Computed values

In experiments on BP (F-43m), the smallest direct gap is 4.25 eV (film, photo- and electroreflectance).
Q: What does PBE+D3 give for zinc-blende boron phosphide (F-43m, no. 216) (under uniaxial strain of -1% in the [111] direction)?
A: The calculated smallest direct gap is 3.290 eV.

Q: What does PBE+D3(BJ) give for Janus SnSSe (P3m1, no. 156)?
A: The volume is 24.0 Å³/atom.

Q: What does r2SCAN meta-GGA give for tetragonal YScPb (I4/mmm, no. 139) (with the lattice vectors of YScGe)?
A: The density of states within about 0.2 eV of the Fermi level is 1.085 states/eV per atom.

Task: estimate the vdW-DF-C09 result for cubic NiCu (Pm-3m, no. 221) (remark: doubtful: it includes the strain energy of another functional's geometry).
Answer: formation energy 0.09 eV/atom

Task: estimate the DFT (PBEsol) result for orthorhombic Ni2GaAs (Pmc2_1, no. 26).
Answer: density of states within about 0.2 eV of the Fermi level 0.378 states/eV per atom

Q: What does r2SCAN meta-GGA give for an isolated sheet of YNbSe6?
A: The density of states within about 0.2 eV of the Fermi level is 0.236 states/eV per atom.

Q: What does HSE06@PBE give for tetragonal Mg2ZnO3 (I4/mmm, no. 139) (+3% [001]/[110] shear strain)?
A: The calculated smallest direct gap is 4.982 eV.

Task: estimate the DFT (PBEsol) result for vacancy-ordered double perovskite Cs2TeCl6 (Fm-3m) (+1% biaxial strain in the (001) plane).
Answer: static dielectric constant 7.5

Q: What does DFT-LDA give for monoclinic HfVSe4 (Pc, no. 7) (+1.5% equibiaxial strain in (001))?
A: The density of states within about 0.4 eV of the Fermi level is 0.482 states/eV per atom, the spin polarisation near the Fermi level is 62.89 % and the largest spin moment on one atom is 1.171 μB.

Q: What does LAK give for Li2MnN2 (P-3m1) (-1.5% uniaxial strain along [1-100])?
A: The volume is 8.4 Å³/atom.

Task: estimate the DFT-LDA result for monoclinic HfWTi2Si4 (Pm, no. 6).
Answer: density of states within about 0.2 eV of the Fermi level 0.535 states/eV per atom

Q: What does DFT (PBE) give for SbBO3 (P21/m)?
A: The electron effective mass is 0.85 m_e.